PBEsol run on wurtzite GaN in No. 186, (0001)-plane biaxial strain: -1% finished: shear modulus (Hill average) = 107.5 GPa, Young's modulus (Hill average) = 274.0 GPa, elastic constant C11 = 362.1 GPa, elastic constant C12 = 145.3 GPa, elastic constant C13 = 101.0 GPa; vs experiment: unstrained GaN (P63mc): shear modulus = 123 GPa (isotropic average of measured elastic constants), C12 = 145 GPa (single crystal, 300 K); unstrained GaN (wurtzite, P63mc): Young's modulus = 287 GPa, C11 = 390 GPa (single crystal, bulk), C13 = 106 GPa (single crystal, bulk)
PBEsol run on tetragonal ordered ZnS0.5Te0.5 in No. 115, (001)-plane biaxial strain: +1.5% finished: shear modulus (Hill average) = 27.47 GPa, Young's modulus (Hill average) = 71.33 GPa, elastic constant C11 = 103.5 GPa, elastic constant C12 = 27.95 GPa, elastic constant C13 = 47.77 GPa
PBEsol run on zinc-blende GaP finished: shear modulus (Hill average) = 53.20 GPa, Young's modulus (Hill average) = 132.0 GPa, elastic constant C11 = 134.4 GPa, elastic constant C12 = 60.04 GPa, elastic constant C44 = 67.64 GPa, Poisson's ratio (Hill average) = 0.241; vs experiment: shear modulus = 58 GPa (zincblende, isotropic polycrystal average), Young's modulus = 139 GPa (polycrystal, 298 K), C11 = 140.5 GPa (298 K), C12 = 62.53 GPa (zincblende, single crystal, 300 K, n-type, 1-8e16 cm-3), C44 = 71.6 GPa (zincblende), Poisson's ratio = 0.307 (zincblende)
PBEsol run on zircon LuVO4 finished: shear modulus (Hill average) = 54.86 GPa, Young's modulus (Hill average) = 146.4 GPa, elastic constant C11 = 268.3 GPa, elastic constant C12 = 55.98 GPa, elastic constant C13 = 92.88 GPa, elastic constant C33 = 317.4 GPa
PET-OMAD-S (machine-learned potential) run on tetragonal ZrNi2Si2 in No. 139 finished: shear modulus (Hill average) = 66.99 GPa, Young's modulus (Hill average) = 177.3 GPa, elastic constant C11 = 231.2 GPa, elastic constant C12 = 105.7 GPa, elastic constant C13 = 148.0 GPa, elastic constant C33 = 259.6 GPa
MACE-MPA-0 (machine-learned potential) run on tetragonal ordered Sc0.5In0.5N in No. 129 finished: shear modulus (Hill average) = 102.3 GPa, Young's modulus (Hill average) = 254.4 GPa, elastic constant C11 = 325.5 GPa, elastic constant C12 = 65.18 GPa, elastic constant C13 = 112.1 GPa, elastic constant C33 = 256.9 GPa
PET-OMAD-S (machine-learned potential) run on rock-salt InP finished: shear modulus (Hill average) = 37.85 GPa, Young's modulus (Hill average) = 98.11 GPa, elastic constant C11 = 171.4 GPa, elastic constant C12 = 34.64 GPa, elastic constant C44 = 24.91 GPa, Poisson's ratio (Hill average) = 0.296; vs experiment: InP (F-43m): shear modulus = 33 GPa, Young's modulus = 86 GPa, Poisson's ratio = 0.292 (isotropic average of measured elastic constants)
PBEsol run on rock-salt SrTe, (111)-plane biaxial strain: +2.4% finished: shear modulus (Hill average) = 20.71 GPa, Young's modulus (Hill average) = 51.12 GPa, energy relative to the unstrained cell = 7.018 meV/atom, mean in-plane stress, positive in tension = 1.286 GPa, Poisson's ratio (Hill average) = 0.234
PBEsol run on trigonal AlBN2 in No. 156 finished: shear modulus (Hill average) = 141.5 GPa, Young's modulus (Hill average) = 357.7 GPa, elastic constant C11 = 434.0 GPa, elastic constant C12 = 161.9 GPa, elastic constant C13 = 114.5 GPa
PBEsol run on tetragonal NbP in No. 109 finished: shear modulus (Hill average) = 117.1 GPa, Young's modulus (Hill average) = 294.7 GPa, elastic constant C11 = 350.2 GPa, elastic constant C12 = 166.3 GPa, elastic constant C13 = 133.8 GPa, elastic constant C33 = 280.9 GPa; vs experiment: C11 = 350 GPa (tetragonal non-centrosymmetric, single crystal, 77 K, ultrasound pulse-echo), C33 = 280 GPa (tetragonal, 1.8 K, ultrasound pulse-echo with density)
PBE run on rock-salt PbSe finished: shear modulus (Hill average) = 27.43 GPa, Young's modulus (Hill average) = 68.88 GPa, elastic constant C11 = 116.3 GPa, elastic constant C12 = 12.35 GPa, elastic constant C44 = 17.35 GPa; vs experiment: shear modulus = 25.4 GPa, Young's modulus = 66.9 GPa (clausthalite), C11 = 117.8 GPa (cubic, single crystal, 298 K), C12 = 19 GPa (300 K), C44 = 16 GPa (cubic)
PBEsol run on galena (PbS) in No. 225, starting from the Pmmn structure finished: shear modulus (Hill average) = 33.18 GPa, Young's modulus (Hill average) = 84.10 GPa, elastic constant C11 = 149.2 GPa, elastic constant C12 = 15.90 GPa, elastic constant C44 = 19.95 GPa, energy relative to the rocksalt structure = -0.83 meV/atom; vs experiment: shear modulus = 31.9 GPa (galena, 298 K, isotropic average), Young's modulus = 68.95 GPa (polycrystal, PECS sintered, resonant ultrasound spectroscopy), C11 = 127 GPa (galena, single crystal, 298 K), C12 = 28.9 GPa (galena, 298 K), C44 = 24.8 GPa (300 K)
PET-OMAD-S (machine-learned potential) run on tetragonal Al2Mo in No. 123 finished: shear modulus (Hill average) = 53.83 GPa, Young's modulus (Hill average) = 139.1 GPa, highest zone-centre vibration of the computed cell = 393.7 cm⁻¹, Poisson's ratio (Hill average) = 0.292, longitudinal speed of sound in a polycrystal = 6.428 km/s, transverse speed of sound in a polycrystal = 3.482 km/s
PBEsol run on rhombohedral ordered Sc0.5Al0.5N in No. 166 finished: shear modulus (Hill average) = 164.1 GPa, Young's modulus (Hill average) = 398.8 GPa, elastic constant C11 = 479.5 GPa, elastic constant C12 = 125.5 GPa, elastic constant C13 = 94.67 GPa
PET-OMAD-S (machine-learned potential) run on 2H-AgGaO2 in P63/mmc finished: shear modulus (Hill average) = 45.59 GPa, Young's modulus (Hill average) = 124.0 GPa, elastic constant C11 = 232.7 GPa, elastic constant C12 = 84.98 GPa, elastic constant C13 = 77.97 GPa, elastic constant C33 = 418.6 GPa
PET-OMAD-S (machine-learned potential) run on orthorhombic PbGe3O8 in No. 71 finished: shear modulus (Hill average) = 76.88 GPa, Young's modulus (Hill average) = 203.2 GPa, highest zone-centre vibration of the computed cell = 786.0 cm⁻¹, energy of mixing from PbO2 and GeO2 in the P42/mnm structure = 86.23 meV/atom, Poisson's ratio (Hill average) = 0.322, longitudinal speed of sound in a polycrystal = 6.357 km/s
PET-OMAD-S (machine-learned potential) run on LaIn3 in Pm-3m finished: shear modulus (Hill average) = 27.34 GPa, Young's modulus (Hill average) = 70.91 GPa, elastic constant C11 = 89.32 GPa, elastic constant C12 = 42.53 GPa, elastic constant C44 = 30.35 GPa, Poisson's ratio (Hill average) = 0.297
PET-OMat-S (machine-learned potential) run on orthorhombic W2PdB2 in No. 71 finished: shear modulus (Hill average) = 119.6 GPa, Young's modulus (Hill average) = 316.0 GPa, Poisson's ratio (Hill average) = 0.321, longitudinal speed of sound in a polycrystal = 5.629 km/s, transverse speed of sound in a polycrystal = 2.891 km/s, elastic Debye temperature = 427.1 K
PET-OMAD-S (machine-learned potential) run on Cs3LiF4 in Pm-3m finished: shear modulus (Hill average) = 12.69 GPa, Young's modulus (Hill average) = 32.71 GPa, highest zone-centre vibration of the computed cell = 200.2 cm⁻¹, Poisson's ratio (Hill average) = 0.289, longitudinal speed of sound in a polycrystal = 3.192 km/s, transverse speed of sound in a polycrystal = 1.739 km/s
PET-OMAD-S (machine-learned potential) run on tetragonal ordered Hf0.5Ti0.5 in No. 123 finished: shear modulus (Hill average) = 27.26 GPa, Young's modulus (Hill average) = 74.38 GPa, energy of mixing from Hf and Ti in the Fm-3m structure = 18.51 meV/atom, Poisson's ratio (Hill average) = 0.364, longitudinal speed of sound in a polycrystal = 3.606 km/s, transverse speed of sound in a polycrystal = 1.666 km/s
PBEsol run on antifluorite Na2O, 7.5 GPa finished: shear modulus (Hill average) = 39.51 GPa, Young's modulus (Hill average) = 101.7 GPa, elastic constant C11 = 142.3 GPa, elastic constant C12 = 48.53 GPa, elastic constant C44 = 35.24 GPa
PBEsol run on trigonal CaGaSiH in No. 156 finished: shear modulus (Hill average) = 45.41 GPa, Young's modulus (Hill average) = 108.5 GPa, elastic constant C11 = 164.2 GPa, elastic constant C12 = 45.88 GPa, elastic constant C13 = 24.23 GPa, elastic constant C33 = 69.45 GPa
PET-OMAD-S (machine-learned potential) run on trigonal NbVB in No. 156 (remark: doubtful: the cell is unstable against strain in DFT) finished: shear modulus (Hill average) = 76.02 GPa, Young's modulus (Hill average) = 199.2 GPa, elastic constant C11 = 322.3 GPa, elastic constant C12 = 103.6 GPa, elastic constant C13 = 100.7 GPa, elastic constant C33 = 318.8 GPa
SevenNet-0 (machine-learned potential) run on TiNb2CN2 in P-6m2 finished: shear modulus (Hill average) = 127.5 GPa, Young's modulus (Hill average) = 333.9 GPa, elastic constant C11 = 454.7 GPa, elastic constant C12 = 187.2 GPa, elastic constant C13 = 169.7 GPa, elastic constant C33 = 696.4 GPa
PET-OMAD-S (machine-learned potential) run on trigonal ordered Mg0.5Cd0.5Se in No. 156 finished: shear modulus (Hill average) = 12.69 GPa, Young's modulus (Hill average) = 34.94 GPa, elastic constant C11 = 65.42 GPa, elastic constant C12 = 42.05 GPa, elastic constant C13 = 34.54 GPa, elastic constant C33 = 73.28 GPa
PET-OMAD-S (machine-learned potential) run on cubic Rb4BrF3 in No. 221 finished: shear modulus (Hill average) = 11.37 GPa, Young's modulus (Hill average) = 29.24 GPa, highest zone-centre vibration of the computed cell = 184.9 cm⁻¹, Poisson's ratio (Hill average) = 0.285, longitudinal speed of sound in a polycrystal = 3.299 km/s, transverse speed of sound in a polycrystal = 1.807 km/s
PET-OMAD-S (machine-learned potential) run on cubic La3ScP4 in No. 221 finished: shear modulus (Hill average) = 24.46 GPa, Young's modulus (Hill average) = 65.00 GPa, highest zone-centre vibration of the computed cell = 219.9 cm⁻¹, Poisson's ratio (Hill average) = 0.329, longitudinal speed of sound in a polycrystal = 4.454 km/s, transverse speed of sound in a polycrystal = 2.249 km/s
PET-OMAD-S (machine-learned potential) run on B2 ScAg in Pm-3m finished: shear modulus (Hill average) = 32.17 GPa, Young's modulus (Hill average) = 85.75 GPa, elastic constant C11 = 107.4 GPa, elastic constant C12 = 74.56 GPa, elastic constant C44 = 50.31 GPa, highest zone-centre vibration of the computed cell = 212.7 cm⁻¹
PBEsol run on rhombohedral CaCN2 in No. 166, (0001)-plane biaxial strain: +1.5% finished: shear modulus (Hill average) = 19.51 GPa, Young's modulus (Hill average) = 53.47 GPa, elastic constant C11 = 97.06 GPa, elastic constant C12 = 33.15 GPa, elastic constant C13 = 51.63 GPa
PBEsol run on Cs3RbCl4 in Pm-3m finished: shear modulus (Hill average) = 7.04 GPa, Young's modulus (Hill average) = 18.29 GPa, highest zone-centre vibration of the computed cell = 116.8 cm⁻¹, energy of mixing from RbCl and CsCl in the Fm-3m structure = 7.626 meV/atom, Poisson's ratio (Hill average) = 0.299, longitudinal speed of sound in a polycrystal = 2.744 km/s
PBE+D3(BJ) run on 1T-SnS2, (0001)-plane biaxial strain: -0.8% finished: shear modulus (Hill average) = 23.73 GPa, Young's modulus (Hill average) = 58.88 GPa, elastic constant C11 = 133.5 GPa, elastic constant C12 = 35.46 GPa, elastic constant C13 = 14.22 GPa
EAM (force field) run on trigonal AgCuAl2 in No. 156 (remark: doubtful: it relaxed to a cell whose proportions differ from the given one's by over 8%) finished: shear modulus (Hill average) = 30.84 GPa, Young's modulus (Hill average) = 83.99 GPa, elastic constant C11 = 163.5 GPa, elastic constant C12 = 93.83 GPa, elastic constant C13 = 71.34 GPa, elastic constant C33 = 125.8 GPa